DFT results

PET-OMat-S (machine-learned potential) predicts that monoclinic Au2CuSn3 [Cm] (remark: without LO-TO splitting) has a highest zone-center phonon frequency of 206 cm-1.
CHGNet 0.3.0 (machine-learned potential) gives tetragonal copper(II) oxide [P42/mmc] (uniaxial [001] strain of -1.2%) (remark: without LO-TO splitting) a highest zone-center phonon frequency of 424 cm-1. Measurements on unstrained CuO (monoclinic (tenorite), C2/c) find a highest zone-centre phonon of 625 cm⁻¹ (powder, 300 K, Raman spectroscopy).
PET-MAD-S 1.6 (machine-learned potential) predicts that orthorhombic Ta2Ti2CN3 [Pmm2] (remark: without LO-TO splitting) has a highest zone-center phonon frequency of 662 cm-1.
PBE predicts that CdHgZn2S4 [P3m1] (-2% biaxial strain in the (0001) plane) (remark: without LO-TO splitting) has a highest zone-center phonon frequency of 327 cm-1.
SevenNet-l3i5+D3(BJ) (machine-learned potential) predicts that trigonal ordered In0.25Ga0.75Se0.75S0.25 [P3m1] (remark: without LO-TO splitting) has a highest zone-center phonon frequency of 296 cm-1.
PET-OMAD-S (machine-learned potential) gives Sc2InN3 [Immm] (-1.2% biaxial strain in the (001) plane) (remark: without LO-TO splitting) a highest zone-center phonon frequency of 553 cm-1.
PBE gives tetragonal ZrCrN2 [P4/mmm] (remark: without LO-TO splitting) a highest zone-center phonon frequency of 541 cm-1.
MACE-MPA-0 (machine-learned potential) predicts that cubic zirconium mononitride [Fm-3m] (lattice parameters set to TiN values) (remark: without LO-TO splitting) has a highest zone-center phonon frequency of 621 cm-1.